We ran r²SCAN on tetragonal Ti₄NbFe₅ (P4/mmm, #123) and found that its volume is 13.1 Å³/atom. We ran r²SCAN on K2HfTe3O12 (R-3m) and found that its volume is 15.0 Å³/atom. We ran r²SCAN on La8NiGa2 (C2/m) and found that its volume is 29.7 Å³/atom. When tetragonal Ti₆RhCu (I4/mmm, #139) is calculated with r²SCAN, the volume is 15.7 Å³/atom. When monoclinic Tl₂AgICl₄ (P2/m, #10) is calculated with r²SCAN+rVV10, the volume is 27.9 Å³/atom. When La2Au3Ga4Ge (P-4m2) is calculated with r²SCAN, the volume is 20.8 Å³/atom. When monoclinic Ti₂Mo (C2/m, #12) is calculated with r²SCAN, the volume is 16.4 Å³/atom. When Ga3AlBr6 (Cmc21) is calculated with r²SCAN+rVV10, the volume is 31.9 Å³/atom. When tetragonal LaNbO₄ (I4₁/amd, #141) is calculated with r²SCAN, the volume is 16.5 Å³/atom. In experiments on LaNbO4 (C2/c), the volume is 13.95 Å³/atom (diffraction). We ran r²SCAN on monoclinic Sc₅Ag (Cm, #8) and found that its volume is 23.4 Å³/atom. When tetragonal Cs₂Rb₂OCl₂ (I4/mmm, #139) is calculated with r²SCAN+rVV10, the volume is 35.2 Å³/atom. When trigonal K₃NaTe₂O₈ (P-3m1, #164) is calculated with r²SCAN, the volume is 17.3 Å³/atom. When Sr2MnBr6 (P21/c) is calculated with r²SCAN+U+rVV10, the volume is 29.5 Å³/atom. We ran r²SCAN on orthorhombic Ba₂Au₄Ge₅ (Fmmm, #69) and found that its volume is 23.2 Å³/atom. We ran r²SCAN on rhombohedral Tm₂H₄Se (R-3m, #166) and found that its volume is 11.8 Å³/atom. When orthorhombic TbMnB₄ (Pbam, #55) is calculated with r²SCAN, the volume is 9.8 Å³/atom. When trigonal EuMg₂Bi₂ (P-3m1, #164) is calculated with r²SCAN+rVV10, the volume is 30.8 Å³/atom. Experiment gives it a volume of 30.90 Å³/atom (173 K, diffraction). We ran r²SCAN on orthorhombic Sc₂Pd₅Au (Pbam, #55) and found that its volume is 15.9 Å³/atom. When rhombohedral K₄Ce₃PaS₈ (R-3m, #166) is calculated with r²SCAN+rVV10, the volume is 27.5 Å³/atom. When tetragonal GaCrTiO₆ (P4₂nm, #102) is calculated with r²SCAN+U, the volume is 9.9 Å³/atom. When monoclinic AgSn (P2₁/m, #11) is calculated with r²SCAN, the volume is 22.0 Å³/atom. We ran r²SCAN on tetragonal TbPaMoO₆ (P4₂nm, #102) and found that its volume is 14.0 Å³/atom. When monoclinic Y₂RuGe₂ (C2/m, #12) is calculated with r²SCAN, the volume is 20.6 Å³/atom. When cubic Sc₃ZnC (Pm-3m, #221) is calculated with r²SCAN, the volume is 18.1 Å³/atom. When hexagonal Ba₃Fe₂TeO₉ (P6₃mc, #186) is calculated with r²SCAN+U, the volume is 13.8 Å³/atom. When tetragonal Pb₄SnS₅ (I4/mmm, #139) is calculated with r²SCAN+rVV10, the volume is 25.8 Å³/atom. When tetragonal U₆Ni (I4/mcm, #140) is calculated with r²SCAN, the volume is 19.2 Å³/atom. In the lab, it shows a volume of 20.01 Å³/atom (diffraction). We ran r²SCAN on rhombohedral Ba₃Pt₂O₉ (R-3c, #167) and found that its volume is 14.5 Å³/atom. When orthorhombic SrCaGa₃ (Cmcm, #63) is calculated with r²SCAN, the volume is 26.0 Å³/atom. When monoclinic ZnCr₂O₇ (P2₁, #4) is calculated with r²SCAN, the volume is 16.0 Å³/atom. We ran r²SCAN+U on monoclinic KCrP₄O₁₂ (C2/m, #12) and found that its volume is 14.6 Å³/atom. When monoclinic C₇H₁₉Cl₂N₃OPtS (Cc, #9) is calculated with r²SCAN+rVV10, the volume is 10.6 Å³/atom.